First-principles data

According to HSE06, ordered ScTa0.5Nb0.5O4 in #3 has a calculated band gap of 5.26 eV.
At the PBE level, In3Lu in #221 shows a calculated band gap of 0.00 eV. Experimentally, In3Lu (Pm-3m) has a band gap of 0 eV (a metal, no gap).
According to HSE06@PBE, Sn2GeSeTe2 in #156 has a calculated band gap of 0.55 eV.
According to revPBE, AgAu in #166 has a calculated band gap of 0.00 eV.
According to HSE06, the (11-20) surface of B2NP in R3m (10.2 Å film) (remark: doubtful: the step to a band edge, which was taken from another method's bands, may not hold here) has a calculated band gap of 0.79 eV.
At the PBEsol level, AlSc2N3(0 0 1) surface in #71 (film thickness 9.2 Å) shows a calculated band gap of 0.82 eV.
According to PBE+D3(BJ), CdBrI in #156 has a calculated band gap of 2.12 eV.
At the LDA level, the (100) surface of HfVO4 in Cmmm (6.5 Å film) shows a calculated band gap of 0.17 eV.